* V5Mo (C2/m): r2SCAN (remark: without LO-TO splitting) top zone-centre optical mode 268 cm-1
* rhombohedral ordered HgSe$_{0.75}$Te$_{0.25}$ (R3m): Stillinger-Weber (force field) atomic volume 29.5 Å^3/atom
* tetragonal ZrGeSb (P4/nmm), ε = +2% along [001], all other strain components zero: PBEsol DOS near E$_{F}$ (about ±0.2 eV) 0.339 states/eV per atom, ΔE vs. the undeformed cell 5.474 meV atom⁻¹, uniaxial stress (+ tensile, − compressive) 4.094 GPa
* Cs2YbCl4 (I4/mmm), +1.5% biaxial strain in the (001) plane, other dimensions held: LDA ΔE vs. the undeformed cell 2.853 meV atom⁻¹, average in-plane stress (tensile positive) 0.913 GPa
* InGa4As5 (I-4): PET-OMAD-S (machine-learned potential) ΔE$_{f}$ -0.28 eV per atom
* tetragonal Y$_{2}$VAsO$_{8}$ (I$\bar{4}$m2): LDA+U direction-averaged optical dielectric constant 3.969, n$_{∞}$ (orientational average) 1.992, n$_{e}$ − n$_{o}$ 0.174
* orthorhombic CdPb$_{4}$S$_{5}$ (Immm), same cell size and shape as MgPb$_{4}$S$_{5}$: HSE06 calculated bandgap 0.92 eV
* h-boron nitride, uniaxial strain ε = +2.4% along [1$\bar{1}$00]: r2SCAN+rVV10 ΔE vs. the undeformed cell 13.36 meV atom⁻¹, uniaxial stress (+ tensile, − compressive) 20.47 GPa
* Ga4PAs2Sb (I-4), -3% uniaxial strain along [110], other dimensions held: r2SCAN calculated bandgap 0.76 eV
* B19 TiPt: PBEsol atomic volume 15.1 Å^3/atom; vs observed: TiPt (Pm-3m): volume = 16.26 Å³/atom (diffraction)
* cubic HfRe (Pm$\bar{3}$m): r2SCAN+SOC atomic volume 17.4 Å^3/atom
* tetragonal Ta$_{2}$Te (P4/nmm): rVV10 atomic volume 22.4 Å^3/atom
* tetragonal Y$_{2}$MgAl (P4/mmm): r2SCAN 300 K lattice-scattering resistivity in the basal plane 35.46 μΩ cm, phonon-limited resistivity along the c axis at 300 K 31.80 μΩ cm, λ$_{e}$-ph 0.258, average distance an electron travels between collisions at 300 K 7.853 nm
* orthorhombic HfTa$_{2}$W$_{3}$ (Amm2): HSE06 calculated bandgap 0.00 eV
* rhombohedral Sc$_{2}$SiSe (R$\bar{3}$m): PET-OMAD-S (machine-learned potential) ΔE$_{f}$ -1.23 eV per atom
* tetragonal La$_{3}$NiAg$_{2}$ (P4/mmm), same cell size and shape as Y$_{3}$NiAg$_{2}$: PBEsol DOS near E$_{F}$ (about ±0.2 eV) 1.072 states/eV per atom